* ScGe2SbTe5 in P3m1, +1% biaxial strain in the (0001) plane: rev-vdW-DF2 volume per atom 29.5 Å^3/atom
* Ce1 Ir3 in R3̄m: GGA-PBEsol volume per atom 17.5 Å^3/atom [lab value: volume = 17.65 Å³/atom (diffraction)]
* Cl1 H1 O1 Zr1 in Pmm2: GGA-PBE volume per atom 14.3 Å^3/atom
* Mo1 Si6 W2 in C222, [001] axis strained uniaxially by -1%: GGA-PBEsol volume per atom 13.3 Å^3/atom
* Pb3ZrTi2O9 in Pm, -0.8% biaxial strain in the (010) plane: SevenNet-l3i5+D3(BJ) (machine-learned potential) volume per atom 13.4 Å^3/atom
* Er2 Fe2 Ge1 S7 in P4̄2₁m: GGA-PBE volume per atom 21.7 Å^3/atom
* cubic KTaO₃, +2.4% biaxial strain parallel to (111): GGA-PBEsol volume per atom 13.1 Å^3/atom [lab value: unstrained KTaO3 (Pm-3m): volume = 12.69 Å³/atom (298 K, diffraction)]
* BaSrTiPbO6 in Pmm2, +2.4% biaxial strain in the (001) plane: PET-OMat-S (machine-learned potential) volume per atom 15.1 Å^3/atom
* Bi2 Cd1 Ge1 in P4̄m2: GGA-PBE volume per atom 29.2 Å^3/atom
* As2 Cd2 Sr1 in P3̄m1, [11̄00] axis strained uniaxially by +1%: optB88-vdW volume per atom 26.4 Å^3/atom
* Eu1 Ge2 in P6/mmm: PET-OMat-S (machine-learned potential) volume per atom 24.3 Å^3/atom
* Hg2 Mg1 S5 Zn2 in Imm2: MACE-MPA-0 (machine-learned potential) volume per atom 23.3 Å^3/atom
* Ba1 O6 Sr1 Ti2 in P4/mmm, at 12 GPa: DFT-LDA volume per atom 11.3 Å^3/atom
* In4P2AsSb in Pmm2, +0.75% uniaxial strain along [010]: PET-OMAD-S (machine-learned potential) volume per atom 28.3 Å^3/atom
* Cd1 Se2 Sn1 in P4/mmm: GGA-PBE volume per atom 25.6 Å^3/atom
* Hf2 N7 Ru5 in C2/m: rev-vdW-DF2 volume per atom 10.3 Å^3/atom
* MgCdZn2O4 in P3m1, +0.75% uniaxial strain along [11-20]: SevenNet-0+D3(BJ) (machine-learned potential) volume per atom 13.2 Å^3/atom
* Al1 Ga2 N1 Sb2 in I4̄m2, +2% biaxial strain parallel to (110): GGA-PBE volume per atom 23.3 Å^3/atom
* Ba2 O6 Sn1 Zr1 in P4/mmm: DFT-LDA volume per atom 13.9 Å^3/atom
* Ge1 Si1 Ti1 Zr1 in Pm: PET-MAD-S 1.6 (machine-learned potential) volume per atom 16.9 Å^3/atom
* Hf1 O8 Ti3 in Cmmm, [010] axis strained uniaxially by +0.75%: GGA-PBEsol volume per atom 10.9 Å^3/atom
* WGeSi in Cm, -1.5% uniaxial strain along [010]: SevenNet-l3i5 (machine-learned potential) volume per atom 14.5 Å^3/atom
* B1 CeN: TPSS volume per atom 15.9 Å^3/atom [lab value: volume = 15.73 Å³/atom (diffraction)]
* CsCl-type AuZn: r²SCAN volume per atom 15.7 Å^3/atom [lab value: volume = 15.58 Å³/atom (diffraction)]
* F8 Fe1 Na5 in R3̄m: PBE+U volume per atom 14.9 Å^3/atom
* Ni1 Se1 in F4̄3m: PET-OMat-S (machine-learned potential) volume per atom 18.8 Å^3/atom [lab value: Ni1 Se1 (P63/mmc): volume = 15.55 Å³/atom (diffraction)]
* Ge1 N2 Zn1 in P6̄m2: rev-vdW-DF2 volume per atom 13.1 Å^3/atom [lab value: Ge1 N2 Zn1 (Pna21): volume = 11.40 Å³/atom (diffraction)]
* Au4 Cu3 Pd1 Sn4 in C2/m: GGA-PBEsol volume per atom 18.1 Å^3/atom
* Fe2 Pt3 in R3̄m, FM: rev-vdW-DF2 (remark: doubtful) volume per atom 14.2 Å^3/atom
* B2 NiAl: GGA-PBE volume per atom 12.1 Å^3/atom [lab value: volume = 11.96 Å³/atom (diffraction)]
* AsAlN2 in P3m1: PET-OMat-S (machine-learned potential) volume per atom 14.7 Å^3/atom
* bulk Janus 3R-MoSSe, [112̄0] axis strained uniaxially by -1%: GFN1-xTB (tight binding) volume per atom 18.5 Å^3/atom